DFT results

antiperovskite Mn3AgN | r²SCAN+rVV10 (remark: not the ground state) | average volume per atom: 12.9 Å³/atom [expt.: volume = 12.99 Å³/atom (diffraction)]